First-principles data

tungsten diselenide (space group P-6m2, hexagonal), pressurized to 8 GPa by GFN1-xTB (tight binding) => atomic volume 18.6 Å³ per atom; vs measured: WSe2 (P63/mmc) at ambient pressure: volume 20.26 Å³/atom (diffraction)
Y<sub>2</sub>SbO<sub>2</sub> (space group I4/mmm, tetragonal) by GGA-PBEsol => atomic volume 19.1 Å³ per atom